Calculated properties

According to r²SCAN+rVV10, ZrPdGe2Si2 (space group C2) has an average volume per atom of 16.4 Å3/atom. At the DFT-PBE level, Cr2Zn9Si3 (space group P-3m1) shows an average volume per atom of 14.9 Å3/atom. In experiments on BiPS4 (Ibca), the volume is 24.13 Å³/atom (diffraction). At the LAK level, BiPS4 (space group Cmcm) shows an average volume per atom of 27.3 Å3/atom. According to DFT-PBEsol, ordered PdSi0.25Ge0.75 (space group Pm) has an average volume per atom of 15.5 Å3/atom. In the lab, CaTiO3 (Pnma) shows a volume of 11.18 Å³/atom (diffraction). According to DFT-PBE, CaTiO3 (space group P4mm) has an average volume per atom of 12.7 Å3/atom. At the DFT-PBE level, ordered Ta0.5Nb0.5P (space group Imm2) shows an average volume per atom of 16.0 Å3/atom. According to SevenNet-l3i5 (machine-learned potential), KScHf2O6 (space group Amm2) has an average volume per atom of 14.0 Å3/atom. According to MACE-MPA-0 (machine-learned potential), zinc-blende Si0.5Ge0.5 (biaxial ε_∥ = +1%, (001) plane) has an average volume per atom of 21.9 Å3/atom. At the AM05 level, ordered HgS0.5Te0.5 (space group P3m1) shows an average volume per atom of 31.0 Å3/atom. Experimentally, unstrained SiO2 (C2221) has a volume of 15.08 Å³/atom (diffraction). According to non-SCC DFTB (tight binding), orthorhombic tridymite (silica) (space group C2221) (uniaxially strained by +1% along [100]) has an average volume per atom of 14.1 Å3/atom. At the PET-OMat-S (machine-learned potential) level, ZrW2TiSi4 (space group Pmm2) (at 16 GPa) shows an average volume per atom of 14.4 Å3/atom. Experiment gives unstrained K2NaAlF6 (Fm-3m) a volume of 13.36 Å³/atom (diffraction). At the PET-MAD-S 1.6 (machine-learned potential) level, dipotassium sodium hexafluoroaluminate (K2NaAlF6) (space group Fm-3m) (biaxial ε_∥ = -0.75%, (111) plane) shows an average volume per atom of 13.1 Å3/atom.